Simulation summary

With r2SCANh, we obtain for alpha-germanium monosulfide an ε_inf of 8.64. Experiment gives it an electronic permittivity of 14.8 (along c).
Calculations on perovskite potassium magnesium fluoride with DFT (LDA) yield an ε_inf of 2.16. Measurements on it find an electronic permittivity of 2.04 (cubic perovskite).
Calculations on nantokite (copper(I) chloride) with DFT (LDA) yield an ε_inf of 5.63. In the lab, CuCl (F-43m) shows an electronic permittivity of 3.57 (square of refractive index).
Calculations on α-gallium telluride with r2SCAN0 yield an ε_inf of 6.98. Experimentally, it has an electronic permittivity of 6.2.
With r2SCAN with independent particles and G0W0's gap, we obtain for ordered chalcopyrite zinc tin phosphide (at the r²SCAN equilibrium geometry) an ε_inf of 9.91. When it is measured, the electronic permittivity is 8.08 (chalcopyrite, 300 K).
With DFT-r2SCAN, we obtain for BaEr2ZnO5 (Pnma) (on the r2SCAN+D4 structure) an ε_inf of 4.20.
Calculations on sillenite-type Bi12GeO20 (crystal structure from r2SCAN with D4 dispersion) with DFT-r2SCAN yield an ε_inf of 5.74.
With RPBE, we obtain for zinc-blende aluminum arsenide (F-43m) an ε_inf of 9.40. When AlAs (F-43m) is measured, the electronic permittivity is 8.16.